Calculated properties

crystal & space group & case & functional & remark & result & measured \\
\hline
(100) monoclinic Na2CN2 surface & C2/m & 7.1 Å film & HSE06 hybrid DFT & - & calculated smallest direct gap 3.422 eV & - \\
(010) monoclinic SrCO3 surface & P2_1/m & 10.1 Å film & HSE06 hybrid DFT & - & calculated smallest direct gap 5.661 eV & - \\
orthorhombic strontium arsenide (Sr3As2) & Immm & - & sX-LDA & - & calculated smallest direct gap 0.469 eV; hole mass (harmonic mean over directions) 0.730 m_e & - \\
Zn2OS & I-42d & - & rMS-RPBEl & - & calculated smallest direct gap 1.423 eV & - \\
ZrSSe & Pmn21 & sheet, 5 layers & HSE06+D3 & doubtful: the cell may not be fully relaxed & calculated smallest direct gap 1.446 eV & - \\
Ga2Al2NP3 & P3m1 & (11-20) surface, 9.2 Å film & HSE12 & - & calculated smallest direct gap 2.663 eV & - \\
rhombohedral Lu2CCl2 & R-3m & - & TM & - & calculated smallest direct gap 1.038 eV & - \\
(110) tetragonal GeTe surface & P4/m & 13.8 Å film & HISS & - & calculated smallest direct gap 0.382 eV & - \\
(010) orthorhombic Y2SSe2 surface & Immm & 5.6 Å film & HSE06 hybrid DFT & - & calculated smallest direct gap 2.711 eV & - \\
(100) orthorhombic ZnAlNO surface & Pca2_1 & 11.0 Å film & HSEsol & - & calculated smallest direct gap 3.046 eV & - \\
(11-20) hexagonal LaSeF surface & P6_3/mmc & 6.3 Å film & DFT-LDA & - & calculated smallest direct gap 1.816 eV & bulk LaSeF (P63/mmc): band gap = 2.81 eV (powder, diffuse reflectance) \\
Mo3S3SeTe2 & Cm & - & r2SCAN+D3(BJ) & - & calculated smallest direct gap 0.928 eV & - \\
(010) monoclinic Ag2HgGeS3Te surface & Cm & 4.0 Å film & HSE06 hybrid DFT & - & calculated smallest direct gap 2.637 eV & - \\
(010) monoclinic Si3Ge2Sn surface & Cm & 6.0 Å film, hydrogen-capped & GGA-PBEsol & - & calculated smallest direct gap 1.276 eV & - \\
orthorhombic strontium hafnium sulfide (Sr2HfS4) & Pbam & (100) surface, 7.3 Å film & HSE06 hybrid DFT & - & calculated smallest direct gap 2.177 eV & - \\
(10-10) wurtzite LiBr surface & - & 3.6 Å film & HSE06 hybrid DFT & - & calculated smallest direct gap 6.365 eV & bulk LiBr (Fm-3m): band gap = 7.6 eV \\